Computed values

LaV2Al20 [No. 227] was studied in optB86b-vdW, where its net magnetization equals 0.00 μB/atom.
RbOs2O6 [No. 227] was studied in r²SCAN, where its cell volume per atom equals 14.4 Å³/atom. When it is measured, the volume is 14.37 Å³/atom (300 K, diffraction).
chalcopyrite cadmium germanium diphosphide was studied in PBE, where its static dielectric constant κ equals 15.6. Experimentally, CdGeP2 (I-42d) has a static permittivity of 12.02 (chalcopyrite).
Within revPBE+D3, In4Se3 (tetraindium triselenide) [No. 58] is found to have a cell volume per atom of 27.1 Å³/atom.
Within revPBE, BaV2O6·H2O [No. 19] (remark: it relaxed far from the starting structure) is found to have a calculated Eg (direct) of 3.07 eV.
Within B3LYP, sillenite Bi12TiO20 (using the r²SCAN-relaxed structure) is found to have a calculated Eg (direct) of 4.38 eV.
Within revPBE, Mn3Ta2O8 [No. 88] is found to have a spin magnetic moment of Mn of 4.13 Bohr magnetons.
Within LAK, Cs3Sb2I9 [P-3m1] is found to have a cell length a of 8.567 Å and a c lattice constant of 10.606 Å. As measured, it has a = 8.407, c = 10.399 Å (layered polymorph, 300 K, powder XRD).
NdIr2 [No. 227] was studied in AM05, where its heat of formation equals -0.65 eV per atom. In the lab, it shows a formation enthalpy of -203 kJ/mol (give or take 0.016, by direct synthesis calorimetry).
CuHg(SeO3)2 [No. 14] was studied in PBEsol, where its spin magnetic moment of Cu equals 0.59 Bohr magnetons.
Mn2ZnAs2 [No. 164] was studied in vdW-DF-cx, where its spin magnetic moment of Mn equals 3.08 Bohr magnetons.
Within B3LYP, tetragonal perovskite lead(II) titanate (remark: it relaxed far from the starting structure) is found to have a calculated Eg (direct) of 4.40 eV.
C15 NbCo2 was studied in AM05, where its heat of formation equals -0.20 eV per atom. Measurements on it find a formation enthalpy of -13.7 kcal/mol, or -0.198 eV/atom (298 K).
CuMnO2 [C2/m] was studied in vdW-DF3-opt2, where its spin magnetic moment of Mn equals 3.07 Bohr magnetons. In experiments on it, the ordered moment is 3.03 μB (for Mn, roughly, at 4 K, by neutron diffraction, on a powder).
cubic perovskite europium(II) titanate was studied in B3LYP, where its spin magnetic moment of Eu equals 6.79 Bohr magnetons.
tetragonal lanthanum oxide chloride [No. 129] was studied in r²SCAN, where its calculated Eg (direct) equals 4.56 eV.
Ba3NiTa2O9 [P-3m1] was studied in PBE, where its heat of formation equals -2.71 eV per atom.
Within HSE06+D3, 1T-PtS2 [P-3m1] (remark: without LO-TO splitting) is found to have a top zone-centre optical mode of 360 cm⁻¹. Measurements on PtS2 (P-3m1) find a highest zone-centre phonon of 343 cm⁻¹ (film, Raman).
BiMn2O5 [Pbam] was studied in BEEF-vdW, where its elastic tensor component C33 equals 245 GPa, its elastic tensor component C44 equals 70.9 GPa and its elastic tensor component C66 equals 62.6 GPa.
EuF3 (europic fluoride) [No. 62] was studied in PBE, where its cell volume per atom equals 13.2 Å³/atom. As measured, it has a volume of 12.74 Å³/atom (diffraction).
Ba2TbNbO6 [No. 87] was studied in r²SCANh (remark: 4f levels left out), where its calculated bandgap equals 4.45 eV.
chalcopyrite cadmium tin diphosphide (structure relaxed with r2SCAN+rVV10) was studied in r²SCAN0, where its calculated Eg (direct) equals 2.03 eV. Measurements on CdSnP2 (I-42d) find a band gap of 1.2 eV.
Within PBE0, Fe3Al2Si3O12 [Ia-3d] is found to have a bulk modulus of 176 GPa. Measurements on it find a bulk modulus of 180.1 GPa (almandine, from single-crystal elastic constants).
scheelite-type barium molybdate(VI) [No. 88] was studied in vdW-DF3-opt2, where its elastic tensor component C33 equals 86.2 GPa, its elastic tensor component C44 equals 28.9 GPa and its elastic tensor component C66 equals 35.6 GPa.